We ran HSE06@PBE on tetragonal ordered Ge2.5Si0.5N4 (space group I-4) (+2% biaxial strain in the (001) plane) and found that its calculated direct gap Eg,dir is 3.558 eV.
We ran GGA-PBEsol on BaSr2Ti3O9 (space group P4/mmm) and found that its calculated direct gap Eg,dir is 2.057 eV.
We ran PBE0 on anatase (titanium dioxide) and found that its calculated direct gap Eg,dir is 4.649 eV. In the lab, it shows a smallest direct gap of 3.98 eV (anatase, experiment quoted from earlier work).
When wurtzite cadmium selenide is calculated with HSE06@PBE, the calculated direct gap Eg,dir is 1.289 eV. Measurements on it find a band gap of 1.8 eV (295 K).